Calculated properties

Calculations on fluorite-type CuAl2 (space group Fm-3m) with PET-MAD-S 1.6 (machine-learned potential) yield a wavenumber of the lowest-lying optical phonon at the Brillouin zone centre (negative if imaginary) of 254.6 1/cm.
With SevenNet-l3i5 (machine-learned potential), we obtain for HfGe2SiO8 (space group P3) a wavenumber of the lowest-lying optical phonon at the Brillouin zone centre (negative if imaginary) of -43.81 1/cm.
With GGA-PBEsol, we obtain for Li2CdSnS4 (space group Pmn21) a wavenumber of the lowest-lying optical phonon at the Brillouin zone centre (negative if imaginary) of 41.53 1/cm, an average ε$_{∞}$ of 5.149 and an orientationally averaged refractive index in the long-wavelength limit of 2.269.
Calculations on HfTiSe2Te2 (space group P2/m) with MACE-MPA-0 (machine-learned potential) yield a wavenumber of the lowest-lying optical phonon at the Brillouin zone centre (negative if imaginary) of 62.10 1/cm.
With PET-OMat-S+D3(BJ) (machine-learned potential), we obtain for MgSiN2 (space group R3m) (+3% biaxial strain in the (0001) plane) a wavenumber of the lowest-lying optical phonon at the Brillouin zone centre (negative if imaginary) of 231.8 1/cm.
Calculations on Pt7GeSi (space group P3m1) with MACE-MPA-0 (machine-learned potential) yield a wavenumber of the lowest-lying optical phonon at the Brillouin zone centre (negative if imaginary) of 43.62 1/cm.
With GGA-PBE, we obtain for Al3As2Sb (space group Pm) a wavenumber of the lowest-lying optical phonon at the Brillouin zone centre (negative if imaginary) of 51.33 1/cm.
With GGA-PBEsol, we obtain for tetragonal SiGe$_{5}$ (space group I$\bar{4}$m2, tetragonal) (at 3 GPa) a wavenumber of the lowest-lying optical phonon at the Brillouin zone centre (negative if imaginary) of 66.97 1/cm.
With GFN1-xTB (tight binding), we obtain for orthorhombic SiGe (space group Pmma, orthorhombic) (uniaxially strained by -0.8% along [001]) a wavenumber of the lowest-lying optical phonon at the Brillouin zone centre (negative if imaginary) of 82.63 1/cm.
With vdW-DF-cx, we obtain for cubic titanium disilicide (space group Fm$\bar{3}$m, cubic) a wavenumber of the lowest-lying optical phonon at the Brillouin zone centre (negative if imaginary) of 210.2 1/cm.
With CHGNet 0.3.0 (machine-learned potential), we obtain for TaMn$_{2}$ Laves phase (-0.8% equibiaxial strain in (0001)) a wavenumber of the lowest-lying optical phonon at the Brillouin zone centre (negative if imaginary) of 34.71 1/cm.
Calculations on a sheet of CaH2O2 (+0.75% biaxial strain in its plane) with MACE-MPA-0 (machine-learned potential) yield a wavenumber of the lowest-lying optical phonon at the Brillouin zone centre (negative if imaginary) of 248.1 1/cm.
With GGA-PBEsol, we obtain for monoclinic gallia (space group C2/c, monoclinic) (in the Al$_{2}$O$_{3}$ lattice) a wavenumber of the lowest-lying optical phonon at the Brillouin zone centre (negative if imaginary) of 103.6 1/cm, an average ε$_{∞}$ of 3.477 and an orientationally averaged refractive index in the long-wavelength limit of 1.865. When unstrained Ga2O3 (C2/m) is measured, the refractive index is 1.93. When unstrained Ga2O3 (β, C2/m) is measured, the electronic permittivity is 3.57.
With PET-OMat-S (machine-learned potential), we obtain for hexagonal HfVN$_{2}$ (space group P$\bar{6}$m2, hexagonal) (+1.2% equibiaxial strain in (0001)) a wavenumber of the lowest-lying optical phonon at the Brillouin zone centre (negative if imaginary) of 158.0 1/cm.
Calculations on rhombohedral Hg$_{7}$Se$_{2}$Te$_{5}$ (space group R3m, rhombohedral) with Stillinger-Weber (force field) yield a wavenumber of the lowest-lying optical phonon at the Brillouin zone centre (negative if imaginary) of 16.44 1/cm.
With SevenNet-0 (machine-learned potential), we obtain for hexagonal TaCdSe$_{2}$ (space group P$\bar{6}$m2, hexagonal) a wavenumber of the lowest-lying optical phonon at the Brillouin zone centre (negative if imaginary) of 37.03 1/cm.
Calculations on hexagonal Ca$_{3}$SiTe (space group P$\bar{6}$m2, hexagonal) with GGA-PBEsol yield a wavenumber of the lowest-lying optical phonon at the Brillouin zone centre (negative if imaginary) of 43.07 1/cm.
With SevenNet-0 (machine-learned potential), we obtain for B20 cobalt monogermanide a wavenumber of the lowest-lying optical phonon at the Brillouin zone centre (negative if imaginary) of 100.9 1/cm.
With GGA-PBE, we obtain for rhombohedral LiScS$_{2}$ (space group R$\bar{3}$m, rhombohedral) a wavenumber of the lowest-lying optical phonon at the Brillouin zone centre (negative if imaginary) of 181.3 1/cm.
Calculations on orthorhombic CaMgAsI (space group Pmm2, orthorhombic) with GGA-PBE yield a wavenumber of the lowest-lying optical phonon at the Brillouin zone centre (negative if imaginary) of 39.42 1/cm, an average ε$_{∞}$ of 5.350 and an orientationally averaged refractive index in the long-wavelength limit of 2.313.
Calculations on 3R-WS2 (space group R3m) (at 1.5 GPa) with PET-OMAD-S+D3(BJ) (machine-learned potential) yield a wavenumber of the lowest-lying optical phonon at the Brillouin zone centre (negative if imaginary) of 294.0 1/cm.
Calculations on trigonal germanium carbide (space group P3m1, trigonal) with r2SCAN+D3(BJ) yield a wavenumber of the lowest-lying optical phonon at the Brillouin zone centre (negative if imaginary) of 59.33 1/cm, an average ε$_{∞}$ of 7.531, an orientationally averaged refractive index in the long-wavelength limit of 2.744 and an extraordinary minus ordinary refractive index of 0.036.
With LDA, we obtain for an isolated sheet of SnBi$_{2}$Te$_{4}$ (in the GeBi$_{2}$Te$_{4}$ lattice) a wavenumber of the lowest-lying optical phonon at the Brillouin zone centre (negative if imaginary) of 28.92 1/cm.
Calculations on Ga2AlSb3 (space group P3m1) with PET-MAD-S 1.6 (machine-learned potential) yield a wavenumber of the lowest-lying optical phonon at the Brillouin zone centre (negative if imaginary) of 29.19 1/cm.
With GGA-PBE, we obtain for orthorhombic Al$_{3}$AsSb$_{2}$ (space group Imm2, orthorhombic) a wavenumber of the lowest-lying optical phonon at the Brillouin zone centre (negative if imaginary) of 66.15 1/cm.
Calculations on tetragonal In$_{2}$AsP (space group P$\bar{4}$m2, tetragonal) ([001] axis strained by +2%, remaining dimensions unchanged) with GGA-PBE yield a wavenumber of the lowest-lying optical phonon at the Brillouin zone centre (negative if imaginary) of 57.87 1/cm.
With PET-OMat-S (machine-learned potential), we obtain for AgCrS2 (space group R3m) a wavenumber of the lowest-lying optical phonon at the Brillouin zone centre (negative if imaginary) of 28.40 1/cm.
Calculations on gamma-MgH2 (space group Pbcn) (-2% biaxial strain in the (001) plane) with GGA-PBE yield a wavenumber of the lowest-lying optical phonon at the Brillouin zone centre (negative if imaginary) of 185.7 1/cm, an average ε$_{∞}$ of 4.045 and an orientationally averaged refractive index in the long-wavelength limit of 2.011. As measured, unstrained MgH2 (alpha, rutile type, P42/mnm) has a refractive index of 1.95 (at 589.3 nm, in the basal plane, optical measurement).
With MACE-MPA-0 (machine-learned potential), we obtain for AgScPBr (space group R3m) a wavenumber of the lowest-lying optical phonon at the Brillouin zone centre (negative if imaginary) of 81.13 1/cm.
Calculations on CdZn2Te3 (space group I-4m2) (+1.5% shear strain between [001] and [110]) with Stillinger-Weber (force field) yield a wavenumber of the lowest-lying optical phonon at the Brillouin zone centre (negative if imaginary) of 60.81 1/cm.
Calculations on orthorhombic GeSi$_{2}$ (space group Imm2, orthorhombic) (at 1 GPa) with r²SCAN yield a wavenumber of the lowest-lying optical phonon at the Brillouin zone centre (negative if imaginary) of 107.9 1/cm.
With SevenNet-0 (machine-learned potential), we obtain for hexagonal Co$_{4}$InP (space group P$\bar{6}$m2, hexagonal) a wavenumber of the lowest-lying optical phonon at the Brillouin zone centre (negative if imaginary) of -114.1 1/cm.